First-principles data

[TM] orthorhombic PtNO2F6 (Cmmm), 1 GPa: DOS near EF (about ±0.2 eV) = 0.601 states/eV per atom, spin polarization P close to the Fermi level = -83.91 %, maximum spin magnetic moment on a single atom = 0.470 Bohr magnetons
[AM05] tetragonal ordered Cd0.8Zn0.2Te (I-4m2): hole effective mass (harmonic mean over directions) = 0.168 m₀
[Buckingham (force field)] bronze-phase TiO2, +1% axial strain in the [010] direction: mean atomic volume = 12.0 Å^3/atom [measured: unstrained TiO2 (P42/mnm): volume = 10.41 Å³/atom (diffraction)]
[DFT (PBEsol)] tetragonal Ta2VC2Si (I4mm): lowest ω_opt(Γ) (< 0 if imaginary) = 80.80 cm⁻¹
[r²SCAN0] B3 BeS: calculated Eg = 5.03 eV [measured: band gap = 5.5 eV]
[DFT (PBEsol)] CaAg2Se2 (P-3m1): mean atomic volume = 22.2 Å^3/atom
[RPA@r²SCAN] Nb2GaC (R3m): formation enthalpy = -0.61 eV per atom
[PET-OMat-S (machine-learned potential)] rhombohedral ZrTiCSe (R3m): GH = 110.7 GPa, isotropic Young's modulus in the Voigt–Reuss–Hill (VRH) scheme = 267.8 GPa, elastic modulus C11 = 279.6 GPa, elastic modulus C12 = 78.80 GPa, elastic modulus C13 = 88.36 GPa, elastic modulus C33 = 319.6 GPa
[hybrid DFT (HSE06)] tetragonal Ga2Se2Te (I4_1md), +0.5% axial strain in the [001] direction: calculated Eg = 2.65 eV
[DFT (r2SCAN)] tetragonal NbSi4C5 (I-4): formation enthalpy = -0.07 eV per atom
[DFT (PBEsol)] cubic ordered ZrGe0.25Sn0.75 (P-43m): DOS near EF (about ±0.2 eV) = 0.540 states/eV per atom
[DFT (PBEsol)] cubic CaF2: mean atomic volume = 13.3 Å^3/atom [measured: volume = 13.59 Å³/atom (298 K, diffraction)]
[rVV10] orthorhombic GeS (Pnma), +4.5% shear strain between [010] and [100]: lowest ω_opt(Γ) (< 0 if imaginary) = 45.35 cm⁻¹
[HSE06+D3(BJ)] orthorhombic Br4I3Cl (Imm2) (remark: doubtful: it relaxed to a cell whose proportions differ from the given one's by over 8%): me* = 0.80 m₀
[DFT (r2SCAN)] cubic Au3VSe4 (P-43m), +0.75% biaxial strain parallel to (110) (remark: without LO-TO splitting): highest Γ-point phonon frequency = 285 cm⁻¹
[hybrid DFT (HSE06)] B2 RuSi, shear strain of +3.38% between the [110] and [001] directions (remark: without LO-TO splitting): highest Γ-point phonon frequency = 273 cm⁻¹
[r²SCAN+D4] monoclinic Na2CuGaF6 (C2/m), in the unit cell of Ag2CuGaF6 (remark: without LO-TO splitting): highest Γ-point phonon frequency = 541 cm⁻¹
[MACE-MPA-0 (machine-learned potential)] tetragonal Au2Cu2SnSb (I4mm), +2% biaxial strain parallel to (001): strain energy Es = 3.407 meV per atom, average in-plane stress (tensile positive) = 1.395 GPa
[hybrid DFT (HSE06)] CaNi3ZnAl (P2/m), -1% uniaxial strain along [100]: DOS near EF (about ±0.2 eV) = 0.382 states/eV per atom
[DFT (r2SCAN)] orthorhombic W2Cr3Mo (Amm2): calculated Eg = 0.00 eV
[DFT (PBEsol)] tetragonal SrAgZnSi2 (I-4m2): DOS near EF (about ±0.2 eV) = 0.232 states/eV per atom, GH = 52.65 GPa, isotropic Young's modulus in the Voigt–Reuss–Hill (VRH) scheme = 129.4 GPa, elastic modulus C11 = 145.0 GPa, elastic modulus C12 = 32.41 GPa, elastic modulus C13 = 52.56 GPa
[evGW@r²SCAN] triclinic Ag4Sn2Se3STe2 (P1): calculated Eg = 0.61 eV
[DFT (r2SCAN)] rhombohedral CdIn2SiO6 (R3), +1.5% biaxial strain parallel to (0001): strain energy Es = 6.399 meV per atom, average in-plane stress (tensile positive) = 5.896 GPa
[DFT (PBEsol)] TaAs (I41md), +1% uniaxial strain along [001]: mean atomic volume = 17.1 Å^3/atom
[DFT (r2SCAN)] Heusler MnCo2Si (Fm-3m), +0.5% biaxial strain parallel to (001): calculated Eg = 0.00 eV [measured: unstrained MnCo2Si (full-Heusler, Fm-3m): band gap = 0 eV (metallic, no gap)]
[DFT (PBEsol)] Li2SnN2 (P-3m1): ε∞ (isotropic average) = 6.277, static refractive index n(0) averaged over directions = 2.506, double refraction (ne − no) = -0.301
[GAM] tetragonal HfPt2Au (P4/mmm), in the unit cell of HfPt2Ni: DOS near EF (about ±0.2 eV) = 0.999 states/eV per atom, average band velocity magnitude at EF = 2.137 10⁵ m/s
[DFT (r2SCAN)] tetragonal Ir3PtCu4 (P4/mmm): mean atomic volume = 13.1 Å^3/atom
[PET-OMat-S (machine-learned potential)] tetragonal Ca4BiS2I (I4/mmm): GH = 25.13 GPa, isotropic Young's modulus in the Voigt–Reuss–Hill (VRH) scheme = 62.12 GPa, elastic modulus C11 = 91.10 GPa, elastic modulus C12 = 17.61 GPa, elastic modulus C13 = 14.85 GPa, elastic modulus C33 = 77.13 GPa
[PBEsol+D3(BJ)] trigonal CsKSeF6 (P312): formation enthalpy = -2.32 eV per atom
[DFT-LDA] tetragonal ordered Cs1.5Rb0.5S (P-4m2), 0.5 GPa (remark: without LO-TO splitting): highest Γ-point phonon frequency = 206 cm⁻¹
[LAK] rhombohedral NiPtBr6 (R-3) (remark: not the ground state): net magnetic moment μ = 0.26 Bohr magnetons per atom